Computed values

| compound | symmetry | theory | remark | total magnetic moment per atom [μ_B/atom] | observed |
|---|---|---|---|---|---|
| W3Ru5B2 | P4/mbm | DFT (r2SCAN) | - | 0.00 | - |
| Ti6ZnGa | Pm-3 | DFT (r2SCAN) | the magnetic order is undecided | 0.00 | - |
| BiPd5Se | P4/mmm, tetragonal | DFT (r2SCAN) | - | 0.00 | - |
| chalcopyrite copper indium diselenide | I-42d, tetragonal | DFT (r2SCAN) | - | 0.00 | - |
| Pd2PuSi2 | I4/mmm, tetragonal | DFT (r2SCAN) | - | 0.00 | - |
| clinopyroxene Ge2MnNaO6 | - | r2SCAN+U | - | 0.40 | - |
| NiP3W2 | C2/m, monoclinic | DFT (r2SCAN) | - | 0.00 | - |
| gamma-lithium thiophosphate | - | r2SCAN+rVV10 | - | 0.00 | - |
| Ge2O6Ti | P42/mnm, tetragonal | DFT (r2SCAN) | - | 0.00 | - |
| praseodymium phosphate (PrPO4) | I41/amd, tetragonal | DFT (r2SCAN) | 4f moments left out | 0.00 | - |
| AlGe15Hf24 | Imm2, orthorhombic | DFT (r2SCAN) | - | 0.00 | - |
| Bi2GeTe4 | R-3m | HSE06+D3 | - | 0.00 | - |
| hexagonal palladium monotelluride | - | DFT (r2SCAN) | - | 0.00 | - |
| InNdZn | P63/mmc, hexagonal | DFT (r2SCAN) | 4f moments left out | 0.00 | - |
| Si2Th3 | P4/mbm, tetragonal | DFT (r2SCAN) | - | 0.00 | - |
| calcite-type vanadium borate | R-3c, rhombohedral | r2SCAN+U | - | 0.40 | net moment = 0.362 μB/atom (from static magnetisation) |